Calculated properties

When a neutral nitrogen-on-sulfur antisite in CdZnC4N4S4 in I-4 (28-atom host supercell) is calculated with HSE06@PBE, the theoretical widest band gap in the vicinity of the Fermi level is 2.845 eV, the theoretical occupied-unoccupied gap is 1.792 eV, the net magnetic moment of the simulation cell (spin only) is 1 Bohr magnetons and the largest atomic spin magnetic moment is 0.192 Bohr magnetons.
We ran LDA on the (010) surface plane of In2Al2PAs3 in Cm (10.2 Å slab) and found that its E_vac − E_CBM is 4.54 eV.
When the (100) surface plane of ThGaSi in I-4m2 (4.2 Å slab) is calculated with MACE-MPA-0 (machine-learned potential), the surface formation energy is 1.22 J/m².
When InGaS3 in R32 is calculated with LDA (remark: doubtful), the theoretical occupied-unoccupied gap is 0.040 eV.
Experiment gives AgCl (Fm-3m) a volume of 21.33 Å³/atom (diffraction). When rock-salt AgCl is calculated with PET-MAD-S 1.6 (machine-learned potential), the atomic volume is 21.5 Å^3/atom.
When iodine incorporated on the sulfur sublattice in a sheet of Ge4SSe3 (1/4 substitution) is calculated with HSE03 (remark: doubtful), the net magnetic moment of the simulation cell (spin only) is 1 Bohr magnetons.
Measurements on ZnO (P63mc) find an ionisation energy of 7.82 eV (photoemission threshold). When the (110) surface of ZnO in F-43m (8.2 Å film) is calculated with PBE, the E_vac − E_VBM is 5.96 eV.
We ran r2SCAN on HfGeW2O10 in Pmm2 and found that its theoretical VBM–CBM gap is 0.45 eV.
We ran r2SCAN+D3(BJ)-ATM on the (100) surface plane of BaZrO3 in I4/mcm (11.9 Å slab) and found that its surface formation energy is 1.47 J/m².
When In2GaSb2As in Cm is calculated with MACE-MPA-0+D3(BJ) (machine-learned potential), the atomic volume is 30.5 Å^3/atom.
When IrPtRh2Ni2Al6 in I4mm is calculated with PBEsol (remark: doubtful: the average over energy may be far from the value at the Fermi level itself, and can even change the other way), the D(E) averaged from about 0.4 eV below to about 0.4 eV above EF is 0.382 states/eV per atom.
When Bi substituting for Ge (site 9 of 9) in Ge3Si in Cm (1 in 27) is calculated with r2SCAN (remark: doubtful), the substitution energy E_sub is 1.40 eV.
When selenium incorporated on the arsenic sublattice (6-fold site) in As2S3 in C2/m (1/12 substitution) is calculated with r2SCAN+D3(BJ)-ATM (remark: doubtful: it includes the strain energy of another functional's geometry), the substitution energy E_sub is 1.70 eV.
When antimony incorporated on the molybdenum sublattice in MoWS4 in P-6m2 (1/4 substitution) is calculated with PET-OMat-S+D3(BJ) (machine-learned potential), the substitution energy E_sub is 5.36 eV.
When CsCl-type LiMg is calculated with WC, the theoretical VBM–CBM gap is 0.00 eV.
When a neutral molybdenum vacancy in WMoSTe3 in P3m1 (24-atom host supercell, chemical potentials taken from the elemental phases) is calculated with PET-OMat-S (machine-learned potential) (remark: doubtful: it includes the strain energy of another functional's geometry), the formation energy E_f is 3.38 eV.